We ran r2SCAN meta-GGA on GdInO3 [Pnma] and found that its bulk modulus is 165 GPa.
When Tb2Co2In [Cmmm] is calculated with r2SCAN meta-GGA, the E_form is -0.35 eV per atom.
We ran r2SCAN+rVV10 on CsTl4Bi2 [P42/mnm] and found that its E_form is -0.15 eV per atom.
We ran r2SCAN meta-GGA on Zr4PdGa [I422] and found that its theoretical band gap is 0.00 eV.
When Sr2OS [P4/nmm] is calculated with TDDFT on the F centre (PBE0, in an embedded cluster), the mean F-center absorption energy (TDDFT) is 2.38 eV, the lowest F-center absorption energy (TDDFT) is 2.13 eV and the F-centre absorption band splitting by time-dependent density functional theory is 0.75 eV.
We ran r2SCAN meta-GGA on the (301) facet of Co4Au5 [I4/mmm] and found that its surface energy per unit area is 1.07 J/m^2.
We ran r2SCAN meta-GGA on HfRuGe [P-62m] and found that its shear modulus of elasticity is 102 GPa and its E-modulus is 261 GPa.
When Ca3NiTi8F40 [P1] is calculated with DFT (PBEsol), the E_form is -3.38 eV per atom.
When CuAu-ordered Ga2AsP [P-4m2] is calculated with HSE06 hybrid DFT, the theoretical smallest direct band-gap energy Eg,dir is 1.96 eV. As measured, GaP0.5As0.5 (alloy, F-43m) has a smallest direct gap of 2.04 eV (polycrystal, 1e+17 carriers per cm³, 300 K, electroreflectance).
We ran r2SCAN+rVV10 on Sr2ZnMoO6 [P2_1/c] and found that its density ρ is 5.84 g/cm^3, its energy relative to competing phases is -13 meV per atom and its E_coh per atom is 5.52 eV per atom.
We ran r2SCAN meta-GGA on Fe3Te4 [R-3] and found that its V/N is 23.4 A^3/atom.
When Fe5Ni6Si [Pmmm] is calculated with r2SCAN meta-GGA, the shear modulus of elasticity is 86 GPa and the E-modulus is 225 GPa.
We ran HSE06 hybrid DFT on LiTaTeO6 [R3] (element: Cu) and found that its average binding energy Eb of Cu inserted into the lattice voids is -0.34 eV, its ΔV/V0 on Cu insertion is 31.3 % and its theoretical bandgap of the Cu-filled structure is 2.98 eV.
When SrLaCuS3 [Cmcm] is calculated with r2SCAN meta-GGA, the theoretical smallest direct band-gap energy Eg,dir is 1.83 eV. Experiment gives SrLaCuS3 (alloy, Pnma) a band gap of 1.86 eV (diffuse reflectance).
When Cu2CdSiSe3S [Cm] is calculated with r2SCAN meta-GGA, the r2SCAN electronic dielectric constant is 7.97.
We ran r2SCAN meta-GGA on Mg5CdO6 [C2/m] and found that its O vacancy formation energy E_vac at the surface is 4.86 eV.